DFT results

Q: What does r²SCAN+SOC give for Se in Pm-3m?
A: The density of states within about 0.4 eV of the Fermi level is 0.494 states/eV per atom.

Task: estimate the DFT-HSE06 result for Pd_{Ni} in NiMg3O4 in Pm-3m (1-in-8 replacement).
Answer: theoretical widest gap near the Fermi level 3.114 eV, theoretical gap between filled and empty levels 3.114 eV, net spin moment of the cell 0.000 μB and largest spin moment on one atom 1.686 μB

Task: estimate the SevenNet-0 (machine-learned potential) result for neutral Ar_{i} in Al5NiSc3 in P31m (27-atom cell, μi = μi(pure element)).
Answer: defect formation energy 2.94 eV

Task: estimate the DFT-HSE06 result for ZnRu2Y3 in P4/mmm.
Answer: theoretical band gap 0.00 eV

Task: estimate the DFT-HSE06 result for Ga2Al2NPAs2 in C2.
Answer: energy of formation -0.54 eV/atom

Task: estimate the DFT-HSE06 result for Co_{Mo} in scheelite-type MoBaO4 (1-in-4 replacement).
Answer: substitution energy 8.84 eV

Q: What does DFT-r2SCAN give for GaCu2PtSc4(10-10) in R-3m (thickness t = 5.3 Å)?
A: The work function is 3.46 eV.

Q: What does AM05 give for a neutral P-on-Sb antisite (next to 4 In) in In3AlP2Sb2 in Amm2 (32-atom cell, from the pure elements) (remark: doubtful: it includes the strain energy of another functional's geometry)?
A: The defect formation energy is -0.54 eV.

Q: What does DFT-r2SCAN give for the (001) surface of BaPtAl2 in Cmcm (11.0 Å film)?
A: The density of states within about 0.2 eV of the Fermi level is 0.564 states/eV per atom.

Task: estimate the DFT (LDA) result for a neutral Sb vacancy (site 2 of 6) in In4Al3AsSb6 in P1 (28-atom cell, from the pure elements) (remark: doubtful: it includes the strain energy of another functional's geometry).
Answer: defect formation energy 3.01 eV

Task: estimate the DFT-r2SCAN result for neutral Ru_{Cu} (site 3 of 3) in Cu5RuTi6 in Cm (36-atom cell, μi = μi(pure element)).
Answer: defect formation energy -0.12 eV

Task: estimate the DFT-r2SCAN result for neutral V_{N} (next to 3 Sc and 3 Ti) in Ti3Sc5N8 in R-3m (periodic cell with 32 atoms).
Answer: density of states within about 0.4 eV of the Fermi level 0.277 states/eV per atom

Q: What does BEEF-vdW give for neutral In_{Au} in In2AuBaGe in I4mm (periodic cell with 25 atoms)?
A: The density of states within about 0.4 eV of the Fermi level is 0.336 states/eV per atom.

Task: estimate the DFT-r2SCAN result for a slab model of the (110) surface of Ru2WSi (thickness: approx. 8 Å, indexing: ordered cell, substitution: Fe for outermost Ru).
Answer: net moment 0.46 μB/atom

Task: estimate the MS-B86bl result for a neutral Sb-on-P antisite in InAlPSb in P3m1 (36-atom cell).
Answer: density of states within about 0.4 eV of the Fermi level 0.073 states/eV per atom

Task: estimate the PET-MAD-S 1.6 (machine-learned potential) result for Ta2TiGe6 in C222.
Answer: volume 15.8 Å³/atom

Task: estimate the DFT-PBEsol result for Ni_{Co} in ThCr2Si2-type Co2LaSi2 (1-in-10 replacement).
Answer: substitution energy 0.08 eV

Task: estimate the DFT-PBEsol result for a neutral W vacancy in W2MoCrN4 in P-6m2 (32-atom cell).
Answer: density of states within about 0.4 eV of the Fermi level 0.501 states/eV per atom

Q: What does PET-OMat-S (machine-learned potential) give for Zn5HgCd2S8 in Cm?
A: The bulk modulus is 61 GPa.

Task: estimate the DFT-HSE06 result for AlIn2P3 in Cm.
Answer: energy of formation -0.44 eV/atom

Task: estimate the DFT-PBEsol result for Zr_{Y} (16-fold site) in Zn2Cu7Y3 in C2/m (1-in-9 replacement).
Answer: density of states within about 0.4 eV of the Fermi level 0.605 states/eV per atom

Task: estimate the r²SCAN+rVV10 result for O_{S} (site 1 of 2) in bowieite (Rh2S3) (1-in-24 replacement).
Answer: theoretical widest gap near the Fermi level 0.359 eV and theoretical gap between filled and empty levels 0.359 eV
Experimentally, undoped Rh2S3 (Pbcn) has a band gap of 0.8 eV (300 K, thermal activation).

Task: estimate the SCAN+rVV10 result for Na_{Sr} in AlRuSr2O6 in Fm-3m (1-in-8 replacement) (remark: not the ground state).
Answer: net spin moment of the cell 11 μB and largest spin moment on one atom 1.783 μB

Task: estimate the DFT-HSE06 result for Bi substituting for Si (next to 3 Pt and 6 Zr) in ZrPtSi in P31m (1 in 9) (remark: doubtful: it includes the strain energy of another functional's geometry).
Answer: substitution energy 2.69 eV